Calculated properties

| Compound | Space group | Case | Functional | Remark | Result | observed |
|---|---|---|---|---|---|---|
| orthorhombic HgCa$_{2}$SSe$_{2}$ | Cmc2$_{1}$ | - | HSE06 hybrid DFT | - | theoretical smallest direct gap 2.493 eV | - |
| MgCd2S3 | P-3m1 | +4.5% biaxial strain in the (0001) plane, other dimensions held | TASK | - | theoretical smallest direct gap 2.662 eV | - |
| tetragonal Hg$_{4}$MgSTe$_{4}$ | I-4m2 | at p = 4.5 GPa | r2SCAN meta-GGA | - | theoretical smallest direct gap 0.329 eV | - |
| monoclinic Zn$_{2}$HgSSe$_{2}$ | Cm | - | HSE06 hybrid DFT | - | theoretical smallest direct gap 1.438 eV | - |
| ScAgS2 | P3m1 | - | HSE06 hybrid DFT | - | theoretical smallest direct gap 3.065 eV; hole mass (harmonic mean over directions) 0.457 m_e; shear modulus (Hill average) 23.50 GPa; Young's modulus (Hill average) 63.47 GPa; elastic constant C11 112.7 GPa; elastic constant C12 44.50 GPa | - |
| orthorhombic InScY$_{2}$N$_{4}$ | Cmmm | (001) biaxial strain, ε = +1.2% | DFT-LDA | - | theoretical smallest direct gap 0.686 eV | - |
| wurtzite zinc telluride | P6$_{3}$mc | +2.4% [11-20]/[0001] shear strain | MS0 | - | theoretical smallest direct gap 1.514 eV | ZnTe (P63mc): band gap 2.3 eV (nanostructure, micro-photoluminescence of single nanowires at room temperature) |
| tetragonal AgYOSe | P4/nmm | lattice fixed to that of LaAgOSe | r2SCAN meta-GGA | - | theoretical smallest direct gap 1.232 eV | - |
| 33R-silicon carbide | R3m | (11-20) biaxial strain, ε = +1% | GFN1-xTB (tight binding) | - | theoretical smallest direct gap 3.003 eV | unstrained SiC (3C, F-43m): smallest direct gap 5.8 eV (X5v-X1c critical point transition, assigned with band calculation, reflectivity) |
| trigonal GaAl$_{2}$In$_{3}$Sb$_{6}$ | P31m | (0001) biaxial strain, ε = +0.75% | DFT (PBEsol) | doubtful: the gap is so narrow that the bands may be crossed or inverted | theoretical smallest direct gap 0.074 eV | - |
| orthorhombic AlGa$_{5}$P$_{4}$Sb$_{2}$ | Pmm2 | (001) biaxial strain, ε = -0.75% | HSE06 hybrid DFT | - | theoretical smallest direct gap 1.047 eV; energy relative to the unstrained cell 1.031 meV/atom; mean in-plane stress, positive in tension -0.967 GPa | - |
| delafossite LaCuO2 | R-3m | +3% uniaxial strain along [11-20], other dimensions held | SCAN0 | - | theoretical smallest direct gap 4.808 eV; energy relative to the unstrained cell 7.258 meV/atom; uniaxial stress, positive in tension 4.982 GPa | - |
| Pb3Hg2Se5 | R3m | - | HLE17 | - | theoretical smallest direct gap 1.138 eV | - |
| BaMg2As2 | Fddd | - | DFT (PBEsol) | - | theoretical smallest direct gap 0.773 eV | - |
| trigonal HgLaTlBr$_{6}$ | P312 | at p = 1 GPa | TM | - | theoretical smallest direct gap 1.996 eV | - |
| trigonal LaLi$_{2}$AgP$_{2}$ | P-3m1 | -1.5% [0001] uniaxial strain | PBEsol+D3(BJ) | doubtful: the gap is so narrow that the bands may be crossed or inverted | theoretical smallest direct gap 0.068 eV | - |